HfWSiC [Pmmm, orthorhombic]; DFT (PBE); volume: 14.5 Å³ per atom
Hf2ZrTiO8 [C222], +1.5% biaxial strain in the (001) plane, other dimensions held; r2SCAN meta-GGA; energy relative to the unstrained cell: 7.373 meV/atom; mean in-plane stress, positive in tension: 5.697 GPa
Rh3Te8 [R-3, rhombohedral], -2.25% uniaxial strain along [1-100]; r2SCAN meta-GGA; density of states within about 0.4 eV of the Fermi level: 0.295 states/eV per atom
Co2CuAl [P3m1, trigonal]; PW91; density of states within about 0.2 eV of the Fermi level: 0.855 states/eV per atom; mean Fermi velocity: 2.703 10⁵ m/s; spin polarisation near the Fermi level: -57.37 %; largest spin moment on one atom: 1.754 μB
GeNiSi [F-43m]; MACE-MPA-0 (machine-learned potential); volume: 14.8 Å³ per atom
In3Ga4P2As5 [R3m, rhombohedral]; SCAN (remark: doubtful: it includes the strain energy of another functional's geometry); formation energy: -0.33 eV per atom
ordered Hf0.5Ti0.5O2 [P21/m, monoclinic]; SevenNet-l3i5+D3(BJ) (machine-learned potential); volume: 10.7 Å³ per atom
AlNi [P4/mmm, tetragonal], on the lattice of AlCu; r2SCAN meta-GGA; elastic constant C13: 97.31 GPa; elastic constant C33: 114.8 GPa; elastic constant C44: 93.53 GPa; largest spin moment on one atom: 0.000 μB; Poisson's ratio (Hill average): 0.285; longitudinal speed of sound in a polycrystal: 5.790 km/s; vs experiment: unstrained AlNi (Pm-3m): Poisson's ratio 0.318 (ultrasonic pulse-echo)
SnZnO2 [P-4m2]; PBE+D3(BJ); density of states within about 0.2 eV of the Fermi level: 0.045 states/eV per atom
In2Al3NSb4 [R3m, rhombohedral]; DFT (PBEsol); formation energy: 0.07 eV per atom
ordered In0.5Ga0.5Se [P-3m1, trigonal], -2.4% biaxial strain in the (0001) plane; PET-OMAD-S+D3(BJ) (machine-learned potential); volume: 24.3 Å³ per atom
V (vanadium) [Im-3m, cubic]; PET-OMat-S (machine-learned potential); longitudinal speed of sound in a polycrystal: 5.372 km/s; transverse speed of sound in a polycrystal: 1.371 km/s; elastic Debye temperature: 196.0 K; vs experiment: longitudinal speed of sound 6.02 km/s, transverse speed of sound 2774 m/s, or 2.774 km/s (293 K), Debye temperature 380 K (low-temperature value)
ordered Al0.5InGa0.5O3 [R3, rhombohedral]; DFT (PBE); calculated band gap: 2.43 eV
InScGaAlO6 [R3, rhombohedral], -0.75% uniaxial strain along [0001]; DFT (PBEsol) (remark: doubtful); hole mass (harmonic mean over directions): 2.241 m_e
ZrN [P63/mmc], -1% uniaxial strain along [0001]; SevenNet-0 (machine-learned potential); energy relative to the unstrained cell: 1.661 meV/atom; uniaxial stress, positive in tension: -4.194 GPa
SnGe3Se4 [Pm], -1.5% biaxial strain in the (001) plane; PBE0; calculated smallest direct gap: 1.836 eV
tavorite LiHFePO5, spins alternating (001) planes; r2SCAN0; calculated smallest direct gap: 5.084 eV; largest spin moment on one atom: 4.366 μB
PbBiGaTe4 [I-4m2]; r2SCAN meta-GGA; density: 6.837 g/cm³; mean distance to the nearest neighbour: 2.913 Å; lattice constant a: 6.271 Å; lattice constant c: 12.30 Å; mean distance from the Ga site to its 6 nearest neighbours: 2.996 Å
W3Ag2 [Fmmm, orthorhombic], +2.4% biaxial strain in the (100) plane; DFT (PBEsol); lattice constant a: 3.088 Å; lattice constant b: 4.550 Å; lattice constant c: 23.40 Å; density: 15.50 g/cm³; mean distance to the nearest neighbour: 2.721 Å; shortest distance from Ag to its first shell of neighbours: 2.749 Å
LaGaO3 [Imma]; SevenNet-l3i5 (machine-learned potential); formation energy: -2.68 eV per atom
IrPtNi2Si4 [Pm, monoclinic]; DFT (PBE); density of states within about 0.2 eV of the Fermi level: 0.279 states/eV per atom
ScAlO3 (scandium aluminate) [R-3c, rhombohedral]; DFT (PBE); calculated smallest direct gap: 3.913 eV
CuFeSeTe [Pmm2]; HSE03; largest spin moment on one atom: 3.500 μB
ZnGeTi2O6 [R3, rhombohedral], -2% biaxial strain in the (0001) plane; HSE03; calculated band gap: 1.87 eV
ordered Sn0.2Si0.3Ge0.5 [C2, monoclinic], -2% uniaxial strain along [100]; PET-OMat-S (machine-learned potential); energy relative to the unstrained cell: 2.906 meV/atom; uniaxial stress, positive in tension: -1.848 GPa
Pb3SSeTe [P3m1, trigonal]; PET-OMat-S (machine-learned potential); formation energy: -0.50 eV per atom
KNaGeAs2 [Ima2, orthorhombic], -0.5% biaxial strain in the (001) plane; WC; volume: 28.1 Å³ per atom
PbSnSe2 [Pmm2, orthorhombic]; LAK (remark: doubtful: it relaxed to a cell whose proportions differ from the given one's by over 8%); volume: 31.7 Å³ per atom
ordered ZnSe0.8Te0.2 [I-4m2, tetragonal], +1.5% shear strain between [110] and [001]; PET-OMAD-S (machine-learned potential); energy relative to the unstrained cell: 0.620 meV/atom; shear stress: 0.556 GPa
BaSc2ZrO6 [P4/mmm, tetragonal]; DFT (PBEsol); electron effective mass: 0.75 electron masses
ZrSiC2 [P63mc, hexagonal], -2.25% uniaxial strain along [0001]; r2SCAN meta-GGA (remark: without LO-TO splitting); highest zone-center phonon: 849 cm⁻¹
Ga3P2N [Cc, monoclinic], -0.8% uniaxial strain along [010]; DFT (PBEsol); calculated smallest direct gap: 0.925 eV